Calculations on In2Ga2Sr in No. 44 with r2SCAN+D3(BJ) yield a N(E) within ~0.2 eV of EF of 0.272 states/eV per atom.

With optB88-vdW, we obtain for Bi2Y2PCl in No. 156 (remark: doubtful: it includes the strain energy of another functional's geometry) a formation energy from the elements of -0.9 eV/atom.

Calculations on SnSi5Ge6 in No. 156 with r²SCAN yield a cell volume per atom of 23 Å3/atom.

Experiment gives SrZn2Sb2 (P-3m1) a volume of 27.06 Å³/atom (diffraction). Calculations on SrZn2Sb2 in P-3m1 with PBE yield a cell volume per atom of 28 Å3/atom.